compound & space group & case & theory & result & lab value \\
\hline
AuSn$_5$Se$_4$ & I4/mmm & - & r2SCAN+rVV10 & bulk modulus 58 GPa & - \\
Ru$_4$Si$_3$ & Pnma & - & r2SCAN meta-GGA & volume 12.7 Å³ per atom & - \\
TbRhAs & Pnma & (201) surface & r2SCAN meta-GGA & work function 3.56 eV & - \\
fluorite CdF2 & Fm-3m & - & r2SCAN meta-GGA & volume 13.0 Å³ per atom & volume 13.03 Å³/atom (diffraction) \\